Computed values

formula	symmetry	method	volume [Å³/atom]	experiment
cubic Li$_{2}$Sb	Fm-3m	DFT (r2SCAN)	22.8	Li2Sb (P-62c): volume 19.83 Å³/atom (diffraction)
antiperovskite Ca$_{3}$PN	Pnma	r2SCAN+rVV10	20.6	Ca3PN (Pm-3m): volume 21.16 Å³/atom (diffraction)